Calculated properties

Calculations on strontium tetraphosphate in No. 2 with an estimate of Ce³⁺'s light (r²SCAN+U ΔSCF and a learned potential's force constants, scaled to measurement) yield an estimated Ce³⁺ 5d→4f emission energy of 3.75 eV. Calculations on In2TlLiSe4 in No. 166 with r²SCAN+rVV10 yield a bulk modulus B of 48 GPa.